Computed values

## Ti7ZrSi8 (Amm2)
PBEsol results
unit-cell edge length a: 3.637 Å
b lattice parameter: 14.97 Å
c: 8.654 Å
D_calc: 4.589 g/cm^3
average nearest-neighbor distance ⟨d_NN⟩: 2.594 Å

## Zn9Hg2Fe2 (I-43m)
PBE results
unit-cell edge length a: 9.295 Å

## Ga2AlAs3 (P-4m2), +1.5% biaxial strain in the (110) plane
PET-MAD-S 1.6 (machine-learned potential) results
atomic volume: 23 Å3/atom

## Na3CsS2 (C2/m)
PBEsol results
computed E_g: 1.9 eV

## AgLi2Cl3 (Immm), (100) in-plane biaxial strain of +0.8%
PW91 results
computed E_g: 2.6 eV

## Sn2HfSiO8 (Cmmm), (001) in-plane biaxial strain of +3%
PBE results
m_h* (harmonic average over directions): 2.098 m₀
E(ε) − E(0): 18.99 meV atom⁻¹
average of the two in-plane principal stresses (tension taken as positive): 8.229 GPa

## W3V (Cmmm), (010) in-plane biaxial strain of +2.4%
r2SCAN results
frequency of the lowest Γ-point optical mode (negative values denote imaginary frequencies): 86.33 cm-1

## TiZrHf2S8 (P2/m), under uniaxial strain of +4.5% in the [010] direction, other dimensions fixed
PBE+D3(BJ) results
average nearest-neighbor distance ⟨d_NN⟩: 2.502 Å
smallest first-neighbour distance of zirconium: 2.558 Å
d_max from Zr to its first coordination shell: 2.574 Å

## NaLiSO (P3m1)
PBE results
unit-cell edge length a: 4.047 Å
c: 9.636 Å
D_calc: 1.895 g/cm^3
average nearest-neighbor distance ⟨d_NN⟩: 2.031 Å
smallest first-neighbour distance of sodium: 2.364 Å
d_max from Na to its first coordination shell: 3.026 Å

## KLaC2O6 (Cm), +3% biaxial strain in the (001) plane
PBE results
computed direct gap E_g,dir: 4.040 eV

## TaNbW2S8 (P-6m2), on the lattice of TaNbW2Se8
vdW-DF-C09 results
remark: doubtful
D(E) averaged from about 0.4 eV below to about 0.4 eV above E_F: 0.357 states/eV per atom

## Ge2Si5C5 (P3m1), under 2 GPa
LDA results
D(E) averaged from about 0.4 eV below to about 0.4 eV above E_F: 0.208 states/eV per atom

## simple cubic germanium
PBEsol results
D(E) averaged from about 0.4 eV below to about 0.4 eV above E_F: 0.458 states/eV per atom

## Re2Si (I4/mmm)
PET-OMAD-S (machine-learned potential) results
ΔH_f: -0.3 eV atom⁻¹

## GaInPAs (P3m1)
PBEsol results
atomic volume: 24 Å3/atom

## Ge3SiO8 (Immm)
PBEsol results
m_h* (harmonic average over directions): 1.264 m₀

## ZnMg2O3 (C2/m), (001) in-plane biaxial strain of -1.5%
PBE results
atomic volume: 10 Å3/atom

## half-Heusler TiCoSb (F-43m)
PBEsol results
atomic volume: 16 Å3/atom

## AlNa3P2 (C2/c), (001) in-plane biaxial strain of -3%
PBEsol results
remark: doubtful: it relaxed to a cell whose proportions differ from the given one's by over 8%
electron effective mass m*: 0.49 m₀

## VTe2, sheet, on the lattice of WTe2
PBE results
net magnetization: 0.3 μB per atom

## SnCdMg2Se4 (Pmm2)
MACE-MPA-0 (machine-learned potential) results
remark: doubtful: it includes the strain energy of another functional's geometry
ΔH_f: -0.5 eV atom⁻¹

## Pb2ZrTiO6 (lead zirconate titanate 50/50) (P4/mmm), using the Ba2ZrTiO6 cell parameters
PBEsol0 results
computed direct gap E_g,dir: 3.569 eV

## Mg2SiO4 (dimagnesium silicate) (Pbam)
MACE-MPA-0 (machine-learned potential) results
atomic volume: 9 Å3/atom
experimental value: Mg2SiO4 (Pnma): volume 10.37 Å³/atom (diffraction)

## Mn4Hf4P7 (I4/mmm)
PBE results
max. atomic spin moment m_s: 1.070 μ_B

## CoGeTe2 (C2/m)
PBE results
D(E) averaged from about 0.2 eV below to about 0.2 eV above E_F: 0.663 states/eV per atom
average electron speed at the Fermi level: 5.704 10⁵ m/s

## gamma-Si3N4 (Fd-3m), at 3 GPa
PBEsol results
static dielectric constant: 12
experimental value: Si3N4 (phase not stated) at ambient pressure: static permittivity 7 (microwave)

## MoSSe (P6_3mc)
GFN1-xTB (tight binding) results
remark: doubtful: it relaxed to a cell whose proportions differ from the given one's by over 8%
bulk modulus K: 49 GPa

## Ta4Zr4SiCN4 (C222)
PBEsol results
D_calc: 10.22 g/cm^3
average nearest-neighbor distance ⟨d_NN⟩: 2.177 Å
unit-cell edge length a: 6.552 Å
b lattice parameter: 8.911 Å
c: 6.596 Å
avg. NN distance at the Zr site (5 neighbors): 2.294 Å

## In4Ag3 (I4/mmm)
r2SCAN+D3(BJ)-ATM results
ΔH_f: 0.0 eV atom⁻¹

## AgW (Pm-3m)
SCAN results
remark: doubtful: it includes the strain energy of another functional's geometry
ΔH_f: 1.3 eV atom⁻¹

## Pb2MoO5 (C2/m), +1% uniaxial strain along [100]
PBEsol results
d_max from O to its first coordination shell: 2.303 Å
average strain perpendicular to the loading direction: -0.284 %

## Ta2Mg4Se9 (P-3c1)
LDA results
remark: doubtful: it includes the strain energy of another functional's geometry
ΔH_f: -0.9 eV atom⁻¹